First-principles data

| formula | space group | system | functional | remark | result | measured |
|---|---|---|---|---|---|---|
| rocksalt MgS | Fm-3m | under biaxial strain of +1% in the (001) plane | RPBE | - | calculated minimum vertical band gap 3.448 eV | - |
| TlSe-type TlInS2 | - | - | r2SCAN meta-GGA | - | calculated minimum vertical band gap 1.243 eV | TlInS2 (layered, C2/c): smallest direct gap = 2.58 eV (10 K, absorption and reflection spectroscopy) |
| C11b Ti2Pd | - | under biaxial strain of +0.75% in the (001) plane | DFT (PBEsol) | - | out-of-plane strain ε_⊥ for the (001) orientation -0.928 % | - |
| defect chalcopyrite ZnGa2S4 | I-4 | - | DFT (PBEsol) | without LO-TO splitting | highest optical phonon frequency at Γ 362 1/cm | - |
| α-CsCl | - | - | DFT-LDA | - | cell volume per atom 31.1 Å3/atom | volume = 35.04 Å³/atom (diffraction) |
| HfMo2 intermetallic | Fd-3m | - | DFT (PBEsol) | - | bulk resistivity at room temperature 12.1 μΩ cm | - |
| fluorite-type AuGa2 | - | at p = 5 GPa | r2SCAN meta-GGA | - | DOS near E_F (about ±0.2 eV) 0.275 states/eV per atom; ⟨v_F⟩ 11.68 10⁵ m/s; Drude plasma energy ħω_p averaged over directions 7.821 eV; direction-averaged ρλ 11.04 10⁻¹⁶ Ω m² | - |
| WMoCuAl5 | P4/mmm | - | r2SCAN meta-GGA | - | bulk modulus K 163 GPa | - |